First-principles data

When galena (PbS) (Fm-3m) (-1% biaxial strain in the (111) plane) is calculated with DFT-r2SCAN, the energy difference ΔE with respect to the unstrained lattice is 1.417 meV atom⁻¹ and the average of the two in-plane principal stresses (tension taken as positive) is -0.859 GPa.

We ran DFT-r2SCAN on wurtzite boron phosphide (ε_[0001] = -0.8%, uniaxial) and found that its energy difference ΔE with respect to the unstrained lattice is 1.201 meV atom⁻¹ and its uniaxial normal stress (compression negative) is -3.936 GPa.

When GaScN2 (No. 10) is calculated with r²SCAN0, the cell volume per atom is 10.3 Å3/atom.

We ran DFT-r2SCAN on AgMoZr2 (No. 123) and found that its near-Fermi-level density of states (DOS, window half-width ≈ 0.2 eV) is 0.815 states/eV per atom, its average Fermi velocity is 3.972 10⁵ m/s, its direction-averaged ω_p is 4.637 eV, its ab-plane unscreened plasma frequency is 4.458 eV, its c-axis Drude plasma frequency is 4.976 eV and its product of resistivity and electron mean free path, averaged over directions is 10.59 10⁻¹⁶ Ω m².

We ran DFT-PBEsol on ZrAs (P63/mmc) (started as NiAs type) and found that its crystallographic density D_x is 6.807 g/cc, its average nearest-neighbour interatomic distance is 2.730 Å, its a-axis length is 3.758 Å, its length of lattice vector c is 6.628 Å and its min. NN distance for Zr is 2.730 Å.

When Zr2SiAsTe2 (No. 115) is calculated with r²SCAN+D3(BJ), the formation energy per atom is -0.99 eV/atom.

We ran DFT-HSE06 on aluminum sulfide (No. 44) (at the lattice parameters of Al2Se3) and found that its theoretical VBM–CBM gap is 3.26 eV. Experiment gives unstrained Al2S3 (α, P61) a band gap of 4.1 eV (300 K).

We ran DFT-PBEsol on BiBa4As3O10 (No. 1) and found that its effective mass of electrons is 1.20 mₑ.

When MgSnSSe (No. 115) is calculated with DFT-PBEsol, the cell volume per atom is 29.3 Å3/atom.

When BiMo3 (No. 223) is calculated with DFT-HSE06, the theoretical VBM–CBM gap is 0.00 eV.

We ran PET-OMAD-S (machine-learned potential) on Sn2Pb2S3Se (No. 166) (remark: without LO-TO splitting) and found that its ω_max(Γ) is 217 1/cm.

When Cu3Au-type SnNi3 (ε_[001] = +1.6%, uniaxial) is calculated with DFT (LDA), the near-Fermi-level density of states (DOS, window half-width ≈ 0.2 eV) is 0.660 states/eV per atom, the average Fermi velocity is 1.605 10⁵ m/s, the energy difference ΔE with respect to the unstrained lattice is 1.700 meV atom⁻¹ and the uniaxial normal stress (compression negative) is 2.993 GPa.

When TiAg2Li2S4 (No. 21) is calculated with r²SCAN+rVV10, the theoretical VBM–CBM gap is 1.73 eV.

When ScIn2YN4 (No. 6) is calculated with DFT-r2SCAN, the min. optical phonon freq. at Γ (imag. as negative) is 87.66 1/cm.

We ran TM on Al5Cu3 (No. 42) and found that its near-Fermi-level density of states (DOS, window half-width ≈ 0.2 eV) is 0.325 states/eV per atom.

When Pt2Te2ClF3 (No. 1) is calculated with GAM (remark: doubtful: it includes the strain energy of another functional's geometry), the formation energy per atom is -1.06 eV/atom.

When Ga4InP5 (No. 160) is calculated with HISS, the theoretical VBM–CBM gap is 2.28 eV.

We ran DFT-r2SCAN on Rb2AsOF5 (No. 107) (+1% isotropic strain within the (110) plane) and found that its theoretical minimum direct band gap is 4.241 eV.

We ran DFT-r2SCAN on Al2CS (I-42d) and found that its a-axis length is 5.015 Å, its length of lattice vector c is 9.680 Å, its crystallographic density D_x is 2.675 g/cc and its average nearest-neighbour interatomic distance is 2.061 Å.

We ran PBEsol+D3 on GaPS2Se2 (No. 1) (remark: doubtful) and found that its hole conductivity effective mass (directional harmonic mean) is 0.740 mₑ.

We ran WC on V2Zn3 (P-1) and found that its magnetization M is 0.11 Bohr magnetons per atom.

When Sn2ZrS4Se2 (No. 156) (ε_[11-20] = -3%, uniaxial) is calculated with r²SCAN+D3(BJ), the min. optical phonon freq. at Γ (imag. as negative) is 20.40 1/cm.

When SnNiSeS2 (No. 12) is calculated with rVV10, the compression modulus is 30 GPa.

When In2ZnTi2Zr (No. 139) is calculated with DFT-PBEsol, the compression modulus is 110 GPa.

We ran SCAN on Pd2PtSc (No. 123) (at 10 GPa) and found that its near-Fermi-level density of states (DOS, window half-width ≈ 0.2 eV) is 0.711 states/eV per atom and its average Fermi velocity is 3.840 10⁵ m/s.

When Cu3Ga3S3Te2Se (P31m) is calculated with rVV10, the cell volume per atom is 23.2 Å3/atom.

We ran PBEsol+D3(BJ) on Al3PAs2 (No. 44) and found that its formation energy per atom is -0.42 eV/atom.

We ran DFT-PBEsol on LiNa2Sb (No. 194) and found that its min. optical phonon freq. at Γ (imag. as negative) is 52.98 1/cm.

We ran vdW-DF on Pt3Sc2Ca (No. 123) and found that its cell volume per atom is 19.9 Å3/atom.

We ran DFT-PBEsol on InBiZnS4 (No. 74) (remark: without LO-TO splitting) and found that its ω_max(Γ) is 334 1/cm.

When cassiterite (tin dioxide) (ε_[110] = +1.6%, uniaxial) is calculated with DFT-r2SCAN (remark: without LO-TO splitting), the ω_max(Γ) is 750 1/cm. In experiments on unstrained SnO2 (P42/mnm), the highest zone-centre phonon is 781 cm⁻¹ (Raman).

When AgKCsSb (No. 11) (-1.2% isotropic strain within the (001) plane) is calculated with MACE-MPA-0 (machine-learned potential), the energy difference ΔE with respect to the unstrained lattice is 0.673 meV atom⁻¹ and the average of the two in-plane principal stresses (tension taken as positive) is -0.218 GPa.